Simulation summary

[DFT-r2SCAN] CaZnSe2 (space group Cmmm): volume = 30.2 Å³ per atom
[DFT-PBEsol] MnPrGe (space group P4/nmm, #129): volume = 18.9 Å³ per atom
[PET-OMat-S (machine-learned potential)] Pt4Mn5Fe (space group Amm2, #38) (remark: doubtful: it relaxed to a cell whose proportions differ from the given one's by over 8%): volume = 13.7 Å³ per atom
[MACE-MPA-0 (machine-learned potential)] Co2NiIr2Al5 (space group Cm): volume = 12.7 Å³ per atom
[MACE-MPA-0 (machine-learned potential)] Ta2SrBaN2O4 (space group Cm, #8): volume = 13.9 Å³ per atom
[DFT-PBEsol] CdBeMgSe3 (space group Cc, #9): volume = 23.1 Å³ per atom
[MACE-MPA-0 (machine-learned potential)] CdKRbO2 (space group I4mm, #107): volume = 24.5 Å³ per atom
[DFT-r2SCAN] Al3NiPt2Ti3 (space group P-62m, #189): volume = 15.1 Å³ per atom
[PET-OMat-S (machine-learned potential)] GaAuPdPt (space group P4mm, #99): volume = 15.8 Å³ per atom
[PET-OMat-S (machine-learned potential)] MnRh5Cu2 (space group I4/mmm): volume = 13.4 Å³ per atom
[DFT-r2SCAN] Ag5Au4 (space group I4/mmm, #139): volume = 17.4 Å³ per atom
[rev-vdW-DF2] ZrTiNi4Te6 (space group Pm): volume = 23.0 Å³ per atom
[DFT-HSE06] Ga3AlIn2P4As2 (space group C2, #5): volume = 22.9 Å³ per atom
[r²SCAN+rVV10] NbRu2NiAl2 (space group Amm2): volume = 13.7 Å³ per atom
[PET-MAD-S 1.6+D3(BJ) (machine-learned potential)] ZnCd4SeTe4 (space group I-4m2, #119): volume = 31.9 Å³ per atom
[PET-MAD-S 1.6 (machine-learned potential)] Ta2ZrGe6 (space group C222, #21): volume = 16.7 Å³ per atom
[PET-OMat-S (machine-learned potential)] FeSb2F8 (space group C2/m, #12): volume = 15.8 Å³ per atom
[DFT-PBEsol] IrBa2O4 (space group I4/mmm, #139): volume = 14.9 Å³ per atom
[DFT-PBEsol] RuBaP (space group P4/nmm, #129): volume = 26.2 Å³ per atom
[CHGNet 0.3.0 (machine-learned potential)] TlVF2 (space group R-3m, #166): volume = 21.3 Å³ per atom
[HSEsol] Mo2W2Cr9 (space group R3m): volume = 12.4 Å³ per atom
[DFT-PBEsol] HgCs (space group P-1, #2): volume = 45.8 Å³ per atom
[DFT-r2SCAN] Hf2WAlGa2 (space group C2/m): volume = 17.1 Å³ per atom
[DFT-HSE06] SrBaTe2 (space group R-3m, #166): volume = 40.5 Å³ per atom
[DFT-PBEsol] Pb2Lu (space group I4/mmm, #139): volume = 27.2 Å³ per atom; vs measured: volume 30.03 Å³/atom (diffraction)
[HISS] ZrFe4Si2 (space group P42/mnm) (remark: doubtful): volume = 14.0 Å³ per atom
[DFT-r2SCAN] Cu2InGa3Te8 (space group F222): volume = 30.4 Å³ per atom
[DFT-r2SCAN] Li4Ge2S3O3 (space group P1, #1): volume = 14.5 Å³ per atom
[DFT-PBEsol] Cd4SSe3 (space group Amm2): volume = 27.1 Å³ per atom
[PET-OMat-S (machine-learned potential)] Cu7Ni2 (space group P-31m, #162): volume = 11.5 Å³ per atom
[PET-MAD-S 1.6 (machine-learned potential)] In5GaAsPSb4 (space group Cm): volume = 31.1 Å³ per atom
[PET-MAD-S 1.6 (machine-learned potential)] Hf5Sb4 (space group I4/m): volume = 25.5 Å³ per atom